Computed values

Within r2SCAN, SrGeO2 [P21/m, monoclinic] is found to have a heat of formation of -2.3 eV per atom.
Zn3InBi3 [P-1, triclinic] was studied in r2SCAN+rVV10, where its D_calc equals 8.74 g/cm^3, its energy above the lowest-energy combination of other phases equals 31 meV/atom, its cohesive energy E_c equals 2.17 eV per atom and its Fermi-level density of states equals 0.21 per eV per atom.
LuFe10Ge2 [Immm, orthorhombic] was studied in r2SCAN, where its D_calc equals 8.48 g/cm^3, its energy above the lowest-energy combination of other phases equals 56 meV/atom, its cohesive energy E_c equals 4.64 eV per atom and its Fermi-level density of states equals 0.53 per eV per atom.
NbGe5 [P-1, triclinic] (ISPIN = 1) was studied in r2SCAN, where its V/N equals 20 Å³/atom.
Within r2SCAN, SrCu6O8 [Fm-3m, cubic] (remark: the magnetic order is undecided) is found to have a magnetic moment per atom of 0.0 Bohr magnetons per atom.
Within r2SCAN, TaRu27Si26 [Pm-3m, cubic] is found to have a V/N of 13 Å³/atom.
Within r2SCAN, the boron carbide(110) surface [Cmc21, orthorhombic] (remark: may be polar) is found to have a γ_surf of 3.6 J m⁻².
the LiVTe2(001) surface [C2/m, monoclinic] was studied in r2SCAN, where its work function equals 3.3 eV.
Within r2SCAN+rVV10, Be3Sb2P4 [P-3m1, trigonal] is found to have a V/N of 19 Å³/atom.
Within r2SCAN, TiSn2 [I4/mcm, tetragonal] is found to have a V/N of 23 Å³/atom.
Within r2SCAN, ScRhB [Pmma] is found to have a shear modulus G of 100 GPa and an elastic modulus of 253 GPa.
Within r2SCAN+DMFT at 600 K with a fixed double counting, paramagnetic, TaCo3 [P63/mmc, hexagonal] (double counting: fixed, bands: r2scan, kelvin: 600) is found to have a DMFT spectral gap in the paramagnetic state of 0.0 eV, a m*/m_band (DMFT) of 1.40, a Sommerfeld parameter γ per f.u. in dynamical mean-field theory (DMFT) of 8.7 mJ/(mol K²), a local magnetic moment at long times in dynamical mean-field theory of 0.20 μB and a maximum instantaneous local moment along a single axis (DMFT) of 1.41 μB.
Within a learned potential, on a structure that the potential relaxed and DFT didn't, silver ferrite [Pna21, orthorhombic] is found to have a volume of the MLFF-optimized structure without DFT optimization of 13.82 Å³/atom, an E_f (MLIP energy and geometry, not DFT-relaxed) of -1.064 eV per atom and a machine-learned force field energy above the hull of competing phases (MLFF-optimised geometry, not optimised by DFT) of 96 meV/atom. When AgFeO2 (R-3m) is measured, the volume is 12.39 Å³/atom (diffraction).
Ni4Pd5Au3 [P4/mmm, tetragonal] was studied in r2SCAN (remark: the magnetic order is undecided), where its largest local moment equals 0.90 μB, its net magnetization equals 0.28 T, its absolute value of the spin polarization at E_F equals 43 % and its energetic preference for ferromagnetism over the lowest-lying alternative ordering equals 1 meV per magnetic atom.
spinel nickel germanate was studied in r2SCAN+U, where its D_calc equals 6.03 g/cm^3 and its energy above the lowest-energy combination of other phases equals -49 meV/atom.
the Lu4TiN5(310) surface [I4/m, tetragonal] was studied in r2SCAN, where its γ_surf equals 1.3 J m⁻².
Within r2SCAN+U, Zn2GaMoO5 [P3m1] is found to have a theoretical E_gap of 1.3 eV.
MoTcO5 [C2, monoclinic] was studied in r2SCAN+U, where its magnetic moment per atom equals 0.0 Bohr magnetons per atom.
the Mn7Ir(311) surface [Fm-3m, cubic] was studied in r2SCAN, where its γ_surf equals 2.0 J m⁻².
Within r2SCAN, rubidium hexafluorogermanate [I-42m, tetragonal] is found to have a V/N of 23 Å³/atom. In the lab, Rb2GeF6 (P63mc) shows a volume of 16.35 Å³/atom (diffraction).
Within r2SCAN, TaMo2C2 [P-3m1, trigonal] is found to have an incompressibility of 310 GPa.
Within r2SCAN+D4, CdGaBiSe [R3m, rhombohedral] is found to have a V/N of 30 Å³/atom.
Sr2CaPbO [P4/mmm, tetragonal] was studied in r2SCAN, where its V/N equals 26 Å³/atom.
Within r2SCAN, calcium metaplumbate [Pnma, orthorhombic] is found to have a heat of formation of -1.9 eV per atom.
Nb5N4 [P31m, trigonal] was studied in r2SCAN, where its D_calc equals 8.29 g/cm^3 and its Fermi-level density of states equals 0.30 per eV per atom.
Within r2SCAN+rVV10, SnMo2O7 [Pnma] (remark: the magnetic order is undecided) is found to have a magnetic moment per atom of 0.0 Bohr magnetons per atom.
Within HSE06+D3, YMnTe3 [P2/m, monoclinic] is found to have a heat of formation of -1.0 eV per atom.
Ga2Sn2O5 [Cccm] was studied in r2SCAN+rVV10, where its heat of formation equals -1.7 eV per atom.
The (010) surface of MnFe2Pd [Immm] was studied in r2SCAN, where its γ_surf equals 1.9 J m⁻².
Within r2SCAN+rVV10, the Ca2SnS4(311) surface [Fd-3m, cubic] is found to have a γ_surf of 0.7 J m⁻².
FeCN3H6S2 [C2/c, monoclinic] was studied in HSE06+D3, where its theoretical minimum direct band gap equals 3.02 eV, its D_calc equals 1.89 g/cm^3 and its energy above the lowest-energy combination of other phases equals 6 meV/atom.
ordered Mg0.75Cd0.25Te [P-43m, cubic] was studied in r2SCAN+rVV10, where its V/N equals 34 Å³/atom.